Simulation summary

Q: What does rVV10 give for a two-dimensional crystal of Hf2TaSe3Te3 (Cm, #8) (1L)?
A: The energy of cleavage is 0.40 J m⁻².

Q: What does PBEsol give for a Ga(Ge)^{0} center in CaRh3GaGe (P-6m2, #187) (36-site supercell, all Δμ = 0 relative to the elemental phases)?
A: The formation energy E_f is 0.30 eV.

Task: estimate the r2SCAN result for Pb3Sn3SeTe5 (P2/m, #10).
Answer: lattice parameter along the a axis 7.844 Å, unit cell dimension b 4.518 Å, length of lattice vector c 11.09 Å, calculated density 7.159 g/cm³, average nearest-neighbour interatomic distance 3.168 Å and lattice parameter β (conventional cell) 90.22 deg

Q: What does HSE06 give for a (100)-oriented surface of Y2Al3Si2 (C2/m, #12) (19.8 Å thick)?
A: The calculated electronic band gap is 0.00 eV.

Q: What does PET-OMat-S (machine-learned potential) give for an Al(Ge) center in Zr5GeSb3 (P63/mcm, #193) (1-in-4 replacement)?
A: The energy of substitution is 0.69 eV.

Task: estimate the LDA result for TiAg2Al9 (P4/mmm, #123).
Answer: N(E) within ~0.4 eV of E_F 0.412 states/eV per atom

Q: What does LDA give for AsSeCl (C2/m, #12) (remark: doubtful)?
A: The electron effective mass m* is 0.53 m_e.

Task: estimate the optPBE-vdW result for B3AlSb3As (Pmm2, #25).
Answer: N(E) within ~0.4 eV of E_F 0.061 states/eV per atom

Task: estimate the SevenNet-l3i5 (machine-learned potential) result for La2Rh2Au (P4/mbm, #127).
Answer: isotropic shear modulus μ (Hill approximation) 15.48 GPa, E_Hill 43.82 GPa, elastic constant C11 107.0 GPa, elastic constant C12 80.75 GPa, elastic constant C13 72.77 GPa and elastic constant C33 112.8 GPa

Task: estimate the MACE-MPA-0 (machine-learned potential) result for Sc3Co2RhPt6 (C2/m, #12).
Answer: enthalpy of formation -0.82 eV atom⁻¹

Q: What does r2SCAN give for Sc6RuIr4 (Immm, #71)?
A: The isotropic aggregate V_S is 2.548 km s⁻¹ and the Debye temperature (elastic) is 325.0 K.

Q: What does HISS give for a (110)-oriented surface of Sc2RuZn2 (I4/mmm, #139) (9.1 Å thick)?
A: The N(E) within ~0.2 eV of E_F is 0.304 states/eV per atom.

Q: What does r2SCAN give for a Pt(Ni) center in PdNi2Se2 (C2/m, #12) (1-in-16 replacement)?
A: The N(E) within ~0.4 eV of E_F is 0.705 states/eV per atom.

Task: estimate the PET-OMat-S (machine-learned potential) result for a (100)-oriented surface of Ta2VO6 (P42/mnm, #136) (4.8 Å thick) (remark: not the ground state).
Answer: E_surf 1.01 J m⁻²

Q: What does r2SCAN give for Pt-site vanadium in L12 PtCu3 (1-in-8 replacement)?
A: The energy of substitution is 1.26 eV.

Task: estimate the PBEsol result for the (100) surface of Ni5Zn2As (I4/mmm) (9.0 Å film).
Answer: E_surf 1.89 J m⁻²

Task: estimate the LDA result for a (010)-oriented surface of Rh4NiZn (C2/m, #12) (3.9 Å thick) (remark: doubtful: it includes the strain energy of another functional's geometry).
Answer: E_surf 3.19 J m⁻²

Task: estimate the PBEsol result for a neutral H interstitial in zinc-blende GaSb (F-43m) (32-atom cell).
Answer: largest displacement of a host atom 0.525 Å

Task: estimate the PBEsol result for Sc3Zr3MnAs2 (P31m).
Answer: N(E) within ~0.4 eV of E_F 1.094 states/eV per atom

Q: What does PET-OMat-S (machine-learned potential) give for AlB2-type CrB2 (P6/mmm)?
A: The enthalpy of formation is -0.34 eV atom⁻¹.
Experiment gives it a formation enthalpy of -31 kcal/mol (C32, hexagonal).

Q: What does PBEsol give for TaMnRuGa (F-43m)?
A: The net magnetic moment μ is 0.22 μB/atom.

Task: estimate the PBEsol result for a Ti(Ni)^{0} center (13-fold site) in Ti3Co4Ni2Al3 (P4mm, #99) (cell size N_atoms = 48) (remark: doubtful).
Answer: M_tot per cell 0.120 Bohr magnetons and highest spin moment of any atom 0.144 Bohr magnetons

Q: What does PBEsol give for a (11-20)-oriented surface of Co5Cu2 (R-3m, #166) (3.7 Å thick)?
A: The workfunction is 4.47 eV.

Task: estimate the OFR2 result for La3Pt2Si4 (C2/m, #12) (remark: doubtful: it includes the strain energy of another functional's geometry).
Answer: enthalpy of formation -1.09 eV atom⁻¹

Task: estimate the r2SCAN result for LaIn2BiSe4 (P2/m, #10).
Answer: lattice parameter along the a axis 7.486 Å, unit cell dimension b 4.327 Å, length of lattice vector c 7.961 Å, calculated density 6.063 g/cm³, average nearest-neighbour interatomic distance 3.061 Å and lattice parameter β (conventional cell) 108.4 deg

Task: estimate the HSE06 result for a (100)-oriented surface of Pd3In2As (Cmc21, #36) (17.4 Å thick) (remark: doubtful: the cells may differ in a second way, such as a distortion that only some of them made, so their differences needn't come from the stated change).
Answer: N(E) within ~0.2 eV of E_F 0.276 states/eV per atom

Task: estimate the TM result for a neutral Sn-on-Pt antisite (11-fold site) in Pt5AlSn (P4/mmm) (28-atom cell).
Answer: N(E) within ~0.4 eV of E_F 0.265 states/eV per atom

Task: estimate the HSEsol result for a (001)-oriented surface of V11Pt (Immm, #71) (18.7 Å thick).
Answer: workfunction 4.92 eV

Task: estimate the HSE06 result for the (11-20) surface of GaAl3PSb3 (R3m) (6.4 Å film).
Answer: calculated smallest direct gap 0.738 eV

Task: estimate the rev-vdW-DF2 result for a two-dimensional crystal of AlSCl (P3m1, #156) (1L) (remark: doubtful).
Answer: valence band maximum below the vacuum level 7.91 eV

Task: estimate the PBEsol result for a (11-20)-oriented surface of Rb2O (R-3m, #166) (4.2 Å thick).
Answer: average nearest-neighbour interatomic distance 2.542 Å, slab thickness between the outermost nuclei 2.932 Å and separation of the closest pair of atoms 2.500 Å

Task: estimate the EAM (force field) result for D022 MoNi3 (I4/mmm).
Answer: average volume per atom 11.9 Å³/atom
Experimentally, MoNi3 (Pmmn) has a volume of 11.90 Å³/atom (diffraction).